DFT results

compound & space group & system & method & remark & theoretical E$_{g}$ [eV] & observed \\
\hline
cubic Mg3 O4 Zn1 & Pm-3m & - & HSE06 & - & 3.92 & - \\
InGaSSe & Pm & +0.75% uniaxial strain along [100] & PBE0@PBE & - & 2.04 & - \\
SiGe & P3m1 & -1% uniaxial strain along [1-100] & GFN1-xTB (tight binding) & doubtful: the gap is so narrow that the bands may be crossed or inverted & 0.14 & Si0.5Ge0.5 (alloy, amorphous): optical gap = 1.43 eV (film, hydrogenated a-Si,Ge:H, about 50 at.% Ge, magnetron sputtered, Tauc plot) \\
monoclinic Mg7 O8 Zn1 & P2/m & +3% (010) biaxial strain & PW91 & - & 3.20 & - \\
monoclinic Cd1 O2 Sn1 & P2$_{1}$/m & at the lattice parameters of PbSnO$_{2}$ & HSE06@PBE & - & 1.12 & - \\
As2SeTe2 & C2/m & - & HSE06 & doubtful: the step to a band edge, which was taken from another method's bands, may not hold here & 0.00 & As2SeTe2 (amorphous): optical gap = 0.83 eV (298 K, glass; edge at 15% transmission, 0.178 cm thick (absorption about 8 cm-1), optical transmission) \\
monoclinic Mo1 S3 Se1 W1 & Cm & (100) biaxial strain, ε$_{∥}$ = +1.5%, ε$_{⊥}$ = 0 & GFN1-xTB (tight binding) & doubtful: it relaxed to a cell whose proportions differ from the given one's by over 8% & 1.17 & - \\
beta-AgMgSb & - & - & revPBE+D3(BJ) & - & 0.00 & AgMgSb (I-4c2): band gap = 0.16 eV (estimate from experiment) \\